First-principles data

Calculations on In4Ni3PdSr4 (space group Pm) with DFT-r2SCAN yield an a-axis lattice constant of 7.529 Å, a unit-cell parameter b of 4.511 Å, a unit-cell parameter c of 8.373 Å, a mass density of 6.378 g/cm^3, a mean NN distance of 2.863 Å and a conventional unit cell angle β of 90.40 degrees. Calculations on Sc2TeN (space group P4/mmm) with DFT-PBEsol (remark: without LO-TO splitting) yield a highest phonon wavenumber at q = 0 (without LO–TO splitting) of 398 cm-1. With SevenNet-l3i5 (machine-learned potential), we obtain for SnV (space group P6/mmm) ((10-10) in-plane biaxial strain of -2%) an atomic volume of 19.5 Å^3/atom. With DFT-PBEsol, we obtain for AgGe2Ni (space group P2_1/m) an atomic volume of 15.4 Å^3/atom. Calculations on CdS3SeSn3 (space group R3m) with DFT-PBEsol yield an atomic volume of 23.4 Å^3/atom. Experiment gives C18H12AuS12 (P-1) a volume of 12.71 Å³/atom (9 K, diffraction). Calculations on C18H12AuS12 (space group P-1) with HSE06+D3(BJ) yield an atomic volume of 12.6 Å^3/atom. With DFT-HSE06, we obtain for LiCuAg3Zn4 (space group Imm2) (+0.5% biaxial strain in the (010) plane) a DOS near E_F (about ±0.2 eV) of 0.230 states/eV per atom, a strain energy per atom of 0.343 meV per atom and a half-trace of the in-plane stress tensor (compression negative) of 0.791 GPa. With DFT-r2SCAN, we obtain for pyrochlore bismuth pyrostannate (-2% [110] uniaxial strain) a median photon energy of the optical transitions of 6.628 eV, a strain energy per atom of 3.806 meV per atom and a uniaxial stress (tension positive) of -4.310 GPa. Calculations on La2GaAl4Si (space group Amm2) with optB86b-vdW (remark: doubtful) yield a DOS near E_F (about ±0.2 eV) of 0.312 states/eV per atom. With DFT (LDA), we obtain for Sc3CoAl3Ge2 (space group P-62m) (remark: doubtful: it includes the strain energy of another functional's geometry) a ΔE_f of -0.81 eV/atom. Calculations on Mo2NbNi (space group R-3m) with HSEsol yield a DOS near E_F (about ±0.2 eV) of 0.678 states/eV per atom and an average Fermi velocity of 5.202 10⁵ m/s. With PET-OMAD-S (machine-learned potential), we obtain for Cu2HgPbS3Se (space group P1) (67% unlike-species pairs, P1 ordering) an atomic volume of 22.4 Å^3/atom. Calculations on Cr2Ga5Ti (space group I4/mmm) with PET-OMat-S (machine-learned potential) (remark: not the ground state; without LO-TO splitting) yield a highest phonon wavenumber at q = 0 (without LO–TO splitting) of 247 cm-1. With DFT-PBEsol, we obtain for Co7Pd2 (space group P-62m) a S-wave velocity of the polycrystalline material of 2.391 km s⁻¹ and a Debye characteristic temperature from elastic data of 354.7 K. With DFT-PBEsol, we obtain for Ag8Al3Ga3 (space group Pm) (Pm order with 58% unlike pairs) a DOS near E_F (about ±0.4 eV) of 0.287 states/eV per atom and a ΔE relative to the Pm ordered structure (67% unlike pairs) of 0.293 meV per atom. With DFT-r2SCAN, we obtain for Mn2Ru5RhGa4 (space group Cm) (+1% biaxial strain in the (010) plane) (remark: not the ground state) a net magnetization of 0.48 Bohr magnetons per atom. Calculations on Au2InSb (space group P4/mmm) with optB88-vdW (remark: without LO-TO splitting) yield a highest phonon wavenumber at q = 0 (without LO–TO splitting) of 136 cm-1. With HSEsol, we obtain for C8MoNbSi2Ti4 (space group Pm) a calculated band-gap energy of 0.00 eV. Calculations on Ru2Sb2Sc (space group I4/mmm) with OFR2 yield an atomic volume of 20.1 Å^3/atom. As measured, MnSn2 (CuAl2 (C16) type, I4/mcm) has an ordered moment of 2.36 μB (for Mn, 77 K, neutron diffraction). Calculations on MnSn2 (space group P4/mmm) with DFT (LDA) (remark: not the ground state) yield a DOS near E_F (about ±0.2 eV) of 0.815 states/eV per atom, an average Fermi velocity of 4.478 10⁵ m/s, a spin polarization near the Fermi level of -6.04 % and a largest local spin magnetic moment μ_spin of 2.687 Bohr magnetons. Calculations on rock-salt sodium fluoride (space group Fm-3m) ((001) in-plane biaxial strain of +1.6%) with PBEsol+D3(BJ) yield a m_h* (harmonic average over directions) of 2.312 m_e, a strain energy per atom of 2.054 meV per atom and a half-trace of the in-plane stress tensor (compression negative) of 2.033 GPa. Calculations on Mo2S2SeTe (space group P2_1/m) with DFT-PBEsol yield an atomic volume of 21.0 Å^3/atom. With DFT-r2SCAN, we obtain for AlAs4B2In (space group I-42m) a mass density of 5.011 g/cm^3, a mean NN distance of 2.254 Å, an a-axis lattice constant of 5.247 Å, a unit-cell parameter c of 11.15 Å and an average nearest-neighbor distance at the 2-coordinate As site of 2.177 Å. Calculations on FeGe2MnZr (space group I-4m2) with DFT (LDA) yield a DOS near E_F (about ±0.2 eV) of 0.701 states/eV per atom, a spin polarization near the Fermi level of -33.06 % and a largest local spin magnetic moment μ_spin of 2.164 Bohr magnetons.